PBE predicts that the Cr-Co-Pb compound Cr2CoPb [Fm-3m, no. 225] has a ΔE_f of 0.63 eV atom⁻¹. PBEsol gives the scandium lead niobium oxide ScPb2NbO6 [P4/mmm, no. 123] an average volume per atom of 13.3 Å3/atom. PET-OMat-S (machine-learned potential) gives LiCo3O6 [C2/m] (-1% biaxial strain in the (001) plane) a strain-induced change in total energy of 2.082 meV atom⁻¹ and a mean in-plane normal stress in the tension-positive convention of -3.288 GPa. PBE gives the scandium aluminum gallium oxide ScAlGa6O12 [P1, no. 1] a longest Ga bond length in the first coordination shell of 2.270 Å. As measured, Sb (Pm-3m) has a volume of 31.55 Å³/atom (diffraction). PBEsol predicts that Sb (antimony) [Pm-3m, no. 221] has an average volume per atom of 28.8 Å3/atom. SevenNet-0 (machine-learned potential) predicts that LiAg2Cl6 [P321] has an average volume per atom of 24.1 Å3/atom. PBEsol+D3 gives InAl7N8 [Cm] an electron effective mass m* of 0.30 m_0. rigid-ion Morse (force field) predicts that MgZnSi4O10 [Amm2] (on the lattice of MgZnGe4O10) has a B_0 of 108 GPa. LDA predicts that SnGe7Se8 [Cm] (+2.4% biaxial strain in the (001) plane) has an average volume per atom of 23.1 Å3/atom. PBE0 predicts that tetragonal PTO has a calculated bandgap of 3.60 eV. LDA gives ordered CdS0.2Se0.8 [R3m, no. 160] a lowest zone-center optical phonon frequency (negative if imaginary) of 24.74 cm⁻¹. Experiment gives unstrained CoPt (P4/mmm) a density of 15.5 g/cm³ (permanent magnet grade). PBEsol gives L11 CoPt [R-3m, no. 166] (-4.5% uniaxial strain along [0001]) a unit-cell parameter a of 2.698 Å, a c lattice constant of 12.17 Å, a ρ of 16.50 g/cm³, an average nearest-neighbor distance of 2.557 Å, a shortest Pt nearest-neighbour distance of 2.557 Å and a longest Pt bond length in the first coordination shell of 2.698 Å. GFN1-xTB (tight binding) predicts that the gallium aluminum arsenide GaAl2As3 [P3m1, no. 156] (+1.6% uniaxial strain along [1-100]) has a strain-induced change in total energy of 1.384 meV atom⁻¹ and a uniaxial normal stress (compression negative) of 1.255 GPa. MACE-MPA-0 (machine-learned potential) predicts that the titanium platinum nickel germanide Ti4Pt3NiGe4 [R3m, no. 160] has an average volume per atom of 17.4 Å3/atom. LDA predicts that β-titanium tribromide [P63/mcm, no. 193] (+3.6% biaxial strain in the (0001) plane, other dimensions held) (remark: doubtful) has an electronic DOS in a window of about ±0.2 eV centered on the Fermi energy of 0.608 states/eV per atom and a spin polarization P close to the Fermi level of 44.46 %. HSE06 predicts that an atomically thin sheet of ordered GeSTe0.75Se0.25 has a calculated bandgap of 0.00 eV. r2SCAN predicts that Hg-1223 (HgBa2Ca2Cu3O8) (+2.4% uniaxial strain along [100]) has a calculated bandgap of 0.00 eV. MACE-MPA-0 (machine-learned potential) gives the scandium lutetium aluminum oxide ScLuAl2O6 [R3, no. 146] an average volume per atom of 10.6 Å3/atom. Measurements on YTaO4 (P2/c) find an optical gap of 5.1 eV (at an unstated temperature, from absorption and luminescence, on a powder). GW (G0W0@PBE) gives YTaO4 (yttrium tantalate) [P-4m2, no. 115] (at 10 GPa) a calculated bandgap of 3.63 eV. PBE gives ordered Ba0.5Ca0.5HfO3 [P4/mmm, no. 123] (remark: doubtful) a hole conductivity effective mass (directional harmonic mean) of 1.250 m_0. PET-OMat-S (machine-learned potential) gives CuNiAuZn [F-43m] a C11 of 127.6 GPa, a C12 of 147.2 GPa and a C44 of 66.58 GPa. PBE predicts that the beryllium zinc telluride BeZn3Te4 [Cm, no. 8] has an average volume per atom of 27.7 Å3/atom. As measured, Mg0.5Zn0.5O (alloy, P63mc) has a band gap of 4.5 eV (film). HSEsol gives ordered Mg0.5Zn0.5O [P-4m2, no. 115] (at 15 GPa) a calculated minimum vertical band gap of 3.911 eV. MS2 gives the zirconium tungsten molybdenum nitride ZrWMo4N6 [P3m1, no. 156] an average volume per atom of 10.3 Å3/atom. r2SCAN+D3(BJ) predicts that a sheet of Bi2Sb2Te3Se3 (+1.6% biaxial strain in its plane) has a VBM depth below vacuum of 5.59 eV. PBE gives BaMgMoWO8 [I-4] (remark: doubtful) a hole conductivity effective mass (directional harmonic mean) of 1.977 m_0. PBE predicts that SbTe4 [P4/mcc, no. 124] has an average volume per atom of 33.9 Å3/atom. PBEsol predicts that ordered CsI0.5Br0.5 [P4/mmm, no. 123] has a hole conductivity effective mass (directional harmonic mean) of 1.087 m_0. r2SCAN gives cubic perovskite AlBiO3 a VRH shear modulus G of 130.1 GPa, an E_Hill of 323.6 GPa, a C11 of 348.7 GPa, a C12 of 141.5 GPa and a C44 of 151.4 GPa. RPBE predicts that the Ni-Fe-Ru compound Ni4FeRu3 [R-3m, no. 166] (at 2.5 GPa) has a net magnetization of 0.59 μB per atom. r2SCAN+rVV10 gives SnReSeTe3 [P3m1, no. 156] a calculated bandgap of 0.00 eV. LAK predicts that ordered Hf0.5Zr0.5O2 [Cmmm, no. 65] has an average volume per atom of 12.9 Å3/atom.